Simulation summary

Within DFT-HSE06, ZrPtZn2 in F-43m is found to have a theoretical band-gap energy of 0.00 eV.
MgZrCu₄ in F4̄3m was studied in DFT-HSE06, where its theoretical band-gap energy equals 0.00 eV.
Within DFT-HSE06, HfAu3 in I4/mmm is found to have a theoretical band-gap energy of 0.00 eV.
NbIrAgAl in F-43m was studied in DFT-HSE06 (remark: doubtful), where its theoretical band-gap energy equals 0.47 eV.
When NiTe2 (P-3m1) is measured, the band gap is 0 eV (a metal, no gap). melonite (nickel ditelluride) was studied in rMS-RPBEl, where its theoretical band-gap energy equals 0.00 eV.
copper(I) tetracyanoborate in P4̄3m ([001] axis strained uniaxially by -3%) was studied in r2SCAN+D4, where its theoretical band-gap energy equals 3.43 eV.
Measurements on unstrained BN (hexagonal layered, P63/mmc) find a band gap of 6.08 eV (two-photon excitation spectroscopy). h-BN in P63/mmc (+4.5% shear strain between [0001] and [1-100]) was studied in DD-PBE0, where its theoretical band-gap energy equals 6.32 eV.
Within DFT-PBEsol, NaLiBe₂As₂ in P3̄m1 is found to have a theoretical band-gap energy of 1.32 eV.
Mg₂SnTe₃ in P3̄m1 was studied in DFT-HSE06 (remark: doubtful: the gap is so narrow that the bands may be crossed or inverted), where its theoretical band-gap energy equals 0.14 eV.
Within DFT-PBEsol, TiPt₄Al₃ in P4/mmm is found to have a theoretical band-gap energy of 0.00 eV.
Hf₂PtS₅Se in P3m1 was studied in DFT (LDA), where its theoretical band-gap energy equals 0.38 eV.
Within HISS+SOC, InGa₃P₃As in Cm is found to have a theoretical band-gap energy of 2.14 eV.
Within HSE06+D3, CaN₂Cl₂ in C2/m (under biaxial strain of +0.8% in the (001) plane) is found to have a theoretical band-gap energy of 7.21 eV.
Within HSE12, Pt₅Mg in P4/mmm is found to have a theoretical band-gap energy of 0.00 eV.
Na₂LiRhCl₆ in R3 was studied in optB88-vdW, where its theoretical band-gap energy equals 1.94 eV.
Within rVV10, tin ditelluride in P6₃/mmc (in the TiTe₂ lattice) is found to have a theoretical band-gap energy of 0.00 eV.